Simulation summary

Ta2WCN2 [Pm], +2.4% uniaxial strain along [001] by r2SCAN meta-GGA -> a-axis lattice constant 5.169 Å, b lattice parameter 2.882 Å, c-axis length 5.362 Å, calculated density 14.12 g/cc, mean distance to the closest neighbouring atom 2.087 Å, shortest center-to-vertex distance in the W coordination polyhedron 2.142 Å
Ge3Si [Cm] by GGA-PBEsol -> a-axis lattice constant 17.30 Å, b lattice parameter 3.975 Å, c-axis length 7.949 Å, calculated density 4.606 g/cc, mean distance to the closest neighbouring atom 2.417 Å, β (conventional cell) 103.3 °
Ca2 F6 Mg1 [Immm, #71] by GGA-PBEsol -> a-axis lattice constant 3.755 Å, b lattice parameter 5.282 Å, c-axis length 11.05 Å, calculated density 3.309 g/cc, mean distance to the closest neighbouring atom 2.211 Å
Li2CaSnO4 [P-3m1] by PBE+D3(BJ) -> a-axis lattice constant 3.223 Å, c-axis length 11.44 Å, calculated density 3.820 g/cc, mean distance to the closest neighbouring atom 2.091 Å
V5B2Si [I4/mcm], +2% uniaxial strain along [110] by r2SCAN meta-GGA -> a-axis lattice constant 5.800 Å, c-axis length 10.65 Å, calculated density 5.644 g/cc, mean distance to the closest neighbouring atom 2.182 Å, shortest center-to-vertex distance in the V coordination polyhedron 2.228 Å, d_max from V to its first coordination shell 2.664 Å [lab value: unstrained V5B2Si (I4/mcm): a = 5.81, c = 10.79 Å (diffraction)]
CuAu-type Ga0.5In0.5As, (001)-plane biaxial strain: +0.5% by GGA-PBEsol -> a-axis lattice constant 4.169 Å, c-axis length 5.873 Å, calculated density 5.440 g/cc, mean distance to the closest neighbouring atom 2.518 Å, shortest center-to-vertex distance in the As coordination polyhedron 2.485 Å, d_max from As to its first coordination shell 2.618 Å
ScZrRu3Ni3 [P-4m2], +0.8% uniaxial strain along [110] by GGA-PBEsol -> a-axis lattice constant 3.858 Å, c-axis length 7.363 Å, calculated density 9.328 g/cc, mean distance to the closest neighbouring atom 2.647 Å, shortest center-to-vertex distance in the Zr coordination polyhedron 2.690 Å, d_max from Zr to its first coordination shell 2.738 Å
D03 TaW3 by GGA-PBEsol -> a-axis lattice constant 6.355 Å, calculated density 18.96 g/cc, mean distance to the closest neighbouring atom 2.752 Å